DFT results

At the DFT-PBEsol level, Y3NiLiCuAl3 (P-62c) (+0.8% biaxial strain parallel to (0001)) shows a volume of 19 Å³/atom.
At the HISS level, TaNb2MoCo8 (P3m1) (at 5 GPa) (remark: doubtful: the cell isn't fully relaxed) shows a volume of 13 Å³/atom.
At the MEAM (force field) level, WNi7 (Fm-3m) shows a volume of 11 Å³/atom.
As measured, unstrained La2Si2O7 (P-1) has a volume of 13.17 Å³/atom (diffraction). At the PET-MAD-S 1.6 (machine-learned potential) level, H-type La2Si2O7 (P-1) (uniaxial strain ∥ [010]: +0.75%) shows a volume of 13 Å³/atom.
According to DFT-PBEsol, K2CaCl4 (I4/mmm) has a volume of 31 Å³/atom.
According to hybrid DFT (HSE06), Mg5HgS4Se2 (P3m1) (-1.5% biaxial strain parallel to (11-20)) has a volume of 24 Å³/atom.
According to DFT (r2SCAN), ZrNbSi2Bi2 (P4mm) (uniaxial strain ∥ [001]: +1.2%) has a volume of 21 Å³/atom.
At the r²SCAN+D3(BJ) level, C2H4S2 (Pna21) shows a volume of 14 Å³/atom.
At the DFT (r2SCAN) level, NaAg2AlCl6 (R3) (+2.4% biaxial strain parallel to (10-10)) shows a volume of 23 Å³/atom.
At the DFT (r2SCAN) level, Mg4Au3In (R-3m) shows a volume of 18 Å³/atom.
At the MACE-MPA-0 (machine-learned potential) level, CdSn3Se4 (R-3m) (R3m ordering, 25% unlike pairs) shows a volume of 27 Å³/atom.
According to DFT (r2SCAN), CoNiSi4 (Pmmn) has a volume of 13 Å³/atom.
According to hybrid DFT (HSE06), LiGaGeSe4 (I-4) has a volume of 25 Å³/atom.
At the rMS-RPBEl level, TiCo2Al5 (P2/m) shows a volume of 14 Å³/atom.
According to vdW-DF3-opt1, YAgCuPb (F-43m) has a volume of 20 Å³/atom.
At the hybrid DFT (HSE06) level, MgZnGeSiAs4 (I-4) (uniaxial strain ∥ [110]: +1.2%) shows a volume of 23 Å³/atom.
According to DFT (r2SCAN), WCuAl (Imma) has a volume of 13 Å³/atom.
According to MEAM (force field), CrCo3 (I4/mmm) (-0.5% biaxial strain in the (001) plane) has a volume of 11 Å³/atom.
According to PET-OMat-S (machine-learned potential), Ni2CuZn (Fm-3m) has a volume of 12 Å³/atom.
At the MACE-MPA-0+D3(BJ) (machine-learned potential) level, Mg3Nb2O8 (C2/m) shows a volume of 12 Å³/atom.
Experiment gives unstrained Ti9O17 (P-1) a volume of 10.53 Å³/atom (diffraction). According to DFT (r2SCAN), Magnéli phase Ti9O17 (-2% biaxial strain parallel to (010)) has a volume of 10 Å³/atom.
According to SCAN, MgSc2ZrO6 (R3) has a volume of 12 Å³/atom.
At the DFT-PBEsol level, NbRu3O8 (C2/m) shows a volume of 11 Å³/atom.
According to SevenNet-l3i5 (machine-learned potential), AgMnS2 (R3m) has a volume of 17 Å³/atom.
At the DFT-PBEsol level, CuNb2Sb3 (P-4m2) shows a volume of 19 Å³/atom.
At the PET-MAD-S 1.6 (machine-learned potential) level, Nb8Mo6FeNi (Fmmm) (external pressure of 12 GPa) shows a volume of 15 Å³/atom.
According to GFN1-xTB (tight binding), TaW3Se8 (P-6m2) (+1.6% biaxial strain parallel to (0001)) has a volume of 19 Å³/atom.
According to PET-OMAD-S (machine-learned potential), HfZr2Mg3 (I4/mmm) has a volume of 21 Å³/atom.
When CaAl2O4 (P21/c) is measured, the volume is 12.73 Å³/atom (diffraction). At the DFT (r2SCAN) level, CF-type CaAl2O4 shows a volume of 9 Å³/atom.
According to MACE-MPA-0 (machine-learned potential), Ti7C2N5 (C2/m) has a volume of 10 Å³/atom.
According to DFT (r2SCAN), Ga7As6Sb (R3m) (+3% biaxial strain in the (0001) plane) has a volume of 25 Å³/atom.
As measured, C6H8N8O8 (C2/m) at ambient pressure has a volume of 9.69 Å³/atom (294 K, diffraction). According to HSE06+D3, C6H8N8O8 (C2/m) (external pressure of 1.5 GPa) has a volume of 9 Å³/atom.